Cd3HgSSeTe2 (Cm) was studied in r²SCAN, where its mean interatomic distance between cadmium and its 4 nearest neighbouring atoms equals 2.722 Å and its mean interatomic distance between mercury and its 4 nearest neighbouring atoms equals 2.747 Å.
Pt6AuMn (Fm-3m) was studied in HSE06 (remark: not the ground state), where its ΔH_f equals -0.3 eV atom⁻¹.
Within PBEsol, TiNiPd2 (P4/mmm) (at p = 3 GPa) is found to have a mean density of states in a window of roughly ±0.2 eV centred on E_F of 0.482 states/eV per atom and an average v_F of 2.143 10⁵ m/s.
Measurements on Mg2NF (I41/amd) find a volume of 11.00 Å³/atom (diffraction). Within OFR2, L-Mg2NF is found to have an average volume per atom of 11 Å3/atom.
K2BaTa2O7 (I4/mmm) (lattice fixed to that of K2SrTa2O7) was studied in HSE06, where its calculated E_g (direct) equals 3.866 eV.
Within LDA, WRuIrCu (Pmmm) is found to have a mean density of states in a window of roughly ±0.2 eV centred on E_F of 0.549 states/eV per atom and an average v_F of 3.818 10⁵ m/s.
Rb2SnH6 (P-3m1) was studied in PBEsol (remark: without LO-TO splitting), where its highest-frequency Γ mode without LO–TO splitting equals 1531 cm⁻¹.
When Sr2PbO4 (Pbam) is measured, the volume is 15.47 Å³/atom (diffraction). Within vdW-DF3-opt2, Sr2PbO4 (I4/mmm) is found to have an average volume per atom of 16 Å3/atom.